At the LDA level, B3 AlP shows a calculated energy gap of 1.42 eV. Experimentally, it has a band gap of 2.45 eV (300 K).
At the revTPSS level, trigonal GeBi2Ga2Te7 (space group No. 156) (at 6 GPa) shows a calculated energy gap of 0.00 eV.
At the HSEsol level, ScAlN2 (space group P3m1) (-2.4% uniaxial strain along [11-20]) shows a calculated energy gap of 4.42 eV.
According to PBEsol, trigonal InGaN2 (space group No. 156) (remark: doubtful: the gap is so narrow that the bands may be crossed or inverted) has a calculated energy gap of 0.13 eV. In experiments on In0.5Ga0.5N (alloy, wurtzite, P63mc), the band gap is 1.75 eV (film, 295 K, optical absorption).
According to AM05, rhombohedral K4BeP2 (space group No. 166) has a calculated energy gap of 1.18 eV.
At the GW (G0W0@PBE) level, wurtzite ZnSe (space group P63mc) shows a calculated energy gap of 2.41 eV. When it is measured, the band gap is 2.8 eV (wurtzite, 0 K, direct).
At the rSCAN level, InNaO (space group P4/mmm) shows a calculated energy gap of 0.00 eV.
According to optB88-vdW, Ge2BiAsTe5 (space group P3m1) has a calculated energy gap of 0.20 eV.
According to revTPSS, cubic BeTi (space group No. 221) has a calculated energy gap of 0.00 eV.
According to HSE06@PBE, rock salt KI (at 4.5 GPa) has a calculated energy gap of 5.41 eV. Measurements on KI (B1 (NaCl-type), Fm-3m) at ambient pressure find a band gap of 6.2 eV.
At the HSE06@PBE level, monoclinic InGa2AlO6 (space group No. 8) (+1.6% biaxial strain in the (001) plane, other dimensions held) shows a calculated energy gap of 3.83 eV.
At the PBEsol level, alpha-quartz SiO2 (space group No. 154) (+3.6% biaxial strain in the (0001) plane) shows a calculated energy gap of 5.52 eV. Experiment gives unstrained SiO2 (quartz, P3121) a band gap of 9.0 eV (approximate).